compound  symmetry  case  experiment  theory  remark  result
GeSiC  P3m1  -  -  HSE06  -  DOS near EF (about ±0.2 eV) 0.144 states/eV per atom
LaSbAs₂O₈  I4̄  -  -  MACE-MPA-0+D3(BJ) (machine-learned potential)  doubtful: the cell and its end members may not have kept one structure  enthalpy of mixing ΔH_mix from the I41/a end members LaAsO₄ and SbAsO₄ 6.467 meV per atom
GaY  Cmcm  -  formation enthalpy = -140 kJ/mol (powder, high-temperature direct synthesis calorimetry)  PET-OMAD-S (machine-learned potential)  -  heat of formation -0.70 eV per atom
In3GaP3Sb  Pm  -  -  PET-MAD-S 1.6 (machine-learned potential)  -  B0 59 GPa
PNO₂Br₆  C2/m  -  -  r2SCAN+D3(BJ)  -  mean atomic volume 25.2 Å³ per atom
IrMo₃Zr₂  R3̄m  -  -  PET-MAD-S 1.6 (machine-learned potential)  -  lowest optical phonon frequency at Γ (imaginary shown as negative) 87.27 cm-1
CdSr₂O₂ClBr  I4mm  -  -  PBEsol  -  c13 27.15 GPa; c33 74.28 GPa; c44 13.41 GPa; polycrystalline Poisson's ratio ν (Hill average) 0.321; polycrystalline longitudinal sound velocity 4.259 km/s; transverse acoustic velocity vT in polycrystalline form 2.189 km/s
SnGe₅Si₂  Cmm2  +3% biaxial strain in the (001) plane  -  r2SCAN  -  mean atomic volume 24.4 Å³ per atom
GaB₃N₂P₂  Imm2  -  -  r2SCAN+D3(BJ)  -  mean atomic volume 13.5 Å³ per atom
In₂Ba₃As₄  C2/c  -  -  r2SCAN  -  hole effective mass (harmonic mean over directions) 0.335 m_0; maximum zone-centre vibrational frequency of the computational cell 207.0 cm-1
Ga₂PdCaGe  I4mm  -  -  PET-OMat-S (machine-learned potential)  -  heat of formation -0.60 eV per atom
WSiGe  P3₂12  -  -  PET-OMat-S (machine-learned potential)  -  mean atomic volume 14.5 Å³ per atom
Rb2Li2SrP2  R-3m  -  -  PBEsol+D3(BJ)  doubtful: it includes the strain energy of another functional's geometry  heat of formation -0.64 eV per atom
Pb4Hg2SnTe7  R3m  -  -  HISS  doubtful: the gap is so narrow that the bands may be crossed or inverted  calculated lowest direct band-gap energy E_dir 0.640 eV
AlTiY  P4/nmm  on the lattice of YHfAl  -  r2SCAN  -  product of resistivity and electron mean free path along the c direction 24.23 10⁻¹⁶ Ω m²
ScTlF₆  R3̄  +1.2% uniaxial strain along [0001]  -  PBEsol  -  total (electronic + ionic) dielectric constant 8.4
Al₂CaB₂O₇  R32  -  -  r2SCAN  without LO-TO splitting  highest phonon wavenumber at q = 0 (without LO–TO splitting) 1276 cm-1
Nb₄B₂SnTe  P6̄m2  +2.4% uniaxial strain along [11-20]  -  r2SCAN  -  DOS near EF (about ±0.2 eV) 0.380 states/eV per atom; strain energy per atom 5.232 meV per atom; uniaxial stress σ (positive in tension) 4.220 GPa
Nb₃Ta₃C₄  Amm2  -  -  r2SCAN+SOC  -  DOS near EF (about ±0.4 eV) 0.408 states/eV per atom; enthalpy of mixing ΔH_mix from the P4/mbm end members Nb₃C₂ and Ta₃C₂ 4.585 meV per atom
InPdTi₆  Pm3̄  -  -  r2SCAN  -  cell length a 5.133 Å; theoretical density 6.241 g/cm3; average nearest-neighbor distance ⟨dNN⟩ 2.578 Å
AlCu₂Ag  I4̄m2  -  -  EAM (force field)  -  c44 48.88 GPa; polycrystalline Poisson's ratio ν (Hill average) 0.378
GaLaOSeS  P2₁/m  -  -  PBEsol+D3(BJ)  doubtful: it includes the strain energy of another functional's geometry  enthalpy of mixing ΔH_mix from the Pbcm end members LaGaOS₂ and LaGaOSe₂ 7.844 meV per atom
Zn₂Ru₃Ta  P4/mmm  -  -  r2SCAN+SOC  -  mean atomic volume 14.2 Å³ per atom
BiSrBaSbO₆  Cm  -  -  MS1  -  calculated energy band gap 1.98 eV